Formula & Symmetry & Case & Functional & Remark & Result & experiment \\
\hline
Nb2AsP & Imm2 & (010) surface, 8.5 Å film & PBE & doubtful: it includes the strain energy of another functional's geometry & surface energy σ 2.46 J m⁻² & - \\
SnSi₅C₆ & #6 & - & GFN1-xTB (tight binding) & - & calculated bandgap energy 1.69 eV & - \\
HfNbC₂ & #187 & - & r2SCAN & - & enthalpy of formation -0.78 eV/atom & - \\
TiTaNbC₃ & #107 & neutral vacancy on the Ta sublattice (VTa), 30-atom simulation cell, with respect to the elemental phases & LDA & - & E_form 6.18 eV & - \\
WB₄ & #71 & +1.5% biaxial strain in the (001) plane & PBEsol & - & near-Fermi-level density of states (DOS, window half-width ≈ 0.4 eV) 0.104 states/eV per atom & - \\
H4SnN2F2 & C2/m & sheet, 2 layers & rev-vdW-DF2 & - & cleavage energy E_cl 0.48 J m⁻² & - \\
In₃Al₂P₂As₃ & #160 & - & SevenNet-l3i5+D3(BJ) (machine-learned potential) & - & lowest optical-branch frequency at the BZ center (negative for an imaginary mode) 38.16 1/cm & - \\
Hf3ZrS8 & P-3m1 & neutral S vacancy (site 2 of 4), 36-atom cell, from the pure elements & rVV10 & - & E_form 3.61 eV & - \\
L12 AuCu₃ & #221 & Cd incorporated on the Au sublattice (CdAu), site fraction 1/8 & PBE & - & lattice constant a 3.793 angstrom; mean distance between the dopant and its 12 nearest neighbours 2.702 angstrom; ΔV_atom/V_atom 0.647 % & - \\
Ga₅N₂PSbAs & #8 & - & SevenNet-l3i5 (machine-learned potential) & - & bulk modulus K 64 GPa & - \\
Sr₄InBi & #99 & - & SCAN & - & calculated bandgap energy 0.00 eV & - \\
CdZnSb₃I & #9 & - & PET-MAD-S 1.6+D3(BJ) (machine-learned potential) & - & G_H 17.20 GPa; aggregate Young's modulus Y (VRH) 43.43 GPa; Poisson's ratio (Hill) 0.263; polycrystalline longitudinal sound velocity 2.975 km s⁻¹; polycrystalline transverse sound velocity 1.688 km s⁻¹; Debye temperature from elastic constants 178.4 K & - \\
SnSi4C & P3m1 & neutral Si vacancy (next to 3 C and 1 Si), under -1.6% of biaxial strain in the (0001) plane (on the ordered crystal's own axes), 24-atom cell & PBEsol & - & near-Fermi-level density of states (DOS, window half-width ≈ 0.4 eV) 0.254 states/eV per atom & - \\
GaAl₂Sb₃ & #156 & - & PBEsol & - & lattice constant a 4.350 angstrom; c-axis length 10.65 angstrom; crystallographic density D_x 4.653 g cm⁻³; mean nearest-neighbour (NN) spacing 2.659 angstrom; minimum interatomic distance 2.649 angstrom & - \\
HfTa4C5 & R-3m & Zr substituting for Hf, 1 in 4 & PET-OMAD-S (machine-learned potential) & - & substitution energy E_sub 0.10 eV & - \\
Al₂PAs & #160 & Ge incorporated on the As sublattice (GeAs), +1.2% biaxial strain in the (0001) plane (cubic {111}), 1 in 7 substituted & SevenNet-0+D3(BJ) (machine-learned potential) & - & substitution energy E_sub 1.10 eV & - \\
zinc-blende AlAs & F-43m & (110) surface, 14.1 Å film & HSE06@PBE & - & valence band maximum below the vacuum level 5.74 eV & AlAs (F-43m): ionisation energy = 6 eV \\
AlCu & #123 & - & r2SCAN & - & mean atomic volume 13.0 Å^3/atom & AlCu (C2/m): volume = 14.03 Å³/atom (diffraction) \\
β-ZrNCl & - & 2D slab, layer number N = 1 & PBEsol & - & calculated bandgap energy 1.88 eV & bulk ZrNCl (R-3m): band gap = 2.5 eV \\
In₂PAs & #160 & - & HSE06 & - & calculated bandgap energy 0.82 eV & - \\
MgZn₃O₄ & #156 & neutral vacancy on the O sublattice (VO) (site 4 of 4), supercell of 32 atoms & PBE0 & - & calculated largest gap near E_F 3.672 eV; calculated highest occupied to lowest unoccupied eigenvalue gap 3.672 eV & MgZn3O4 (alloy, P63mc): band gap = 3.83 eV (film, optical absorption) \\
chalcopyrite CuGaS₂ & - & (110)-oriented surface, 9.4 Å thick layer & PET-OMat-S (machine-learned potential) & - & surface energy σ 0.41 J m⁻² & - \\
1T-TiSe₂ & - & 2D slab, layer number N = 1 & PBEsol & doubtful: it includes the strain energy of another functional's geometry & enthalpy of formation -1.11 eV/atom & - \\
Cu₂Al₃ & #164 & (101̄0)-oriented surface, 14.4 Å thick layer & PBE & - & near-Fermi-level density of states (DOS, window half-width ≈ 0.2 eV) 0.331 states/eV per atom & - \\
SnGeS₂ & #26 & 2D slab, 2-layer & LDA & - & cleavage energy E_cl 0.57 J m⁻² & - \\
Mg2ZnS3 & Immm & Cu substituting for Zn, 1 in 5 & MACE-MPA-0 (machine-learned potential) & - & substitution energy E_sub 1.30 eV & - \\
Mg₂ZnO₃ & #164 & - & PBEsol & - & mean atomic volume 9.5 Å^3/atom & - \\
hcp Zn & - & (0001)-oriented surface, 14.8 Å thick layer & PBE & - & surface energy σ 0.36 J m⁻² & surface energy = 0.575 J/m² (hcp, single crystal, (0001) face, cleavage) \\
t-ZrO₂ & - & (100)-oriented surface, 3.6 Å thick layer & TPSS & - & valence band maximum below the vacuum level 6.11 eV & - \\
Ca₂NCl & #164 & S incorporated on the N sublattice (SN), site fraction 1/9 & PBE & doubtful: the moment doesn't fit the electron count, so bands are partly filled on this k-mesh & total magnetic moment per cell 0.548 μ_B; largest on-site spin moment 0.013 μ_B & - \\
wurtzite InSb & - & (112̄0)-oriented surface, 9.4 Å thick layer & LDA & - & calculated smallest direct gap 0.921 eV & bulk InSb (zincblende, F-43m): band gap = 0.17 eV (300 K) \\
InGaAlN₃ & #156 & (112̄0)-oriented surface, 4.9 Å thick layer & HSE06@PBE & - & calculated bandgap energy 1.68 eV & - \\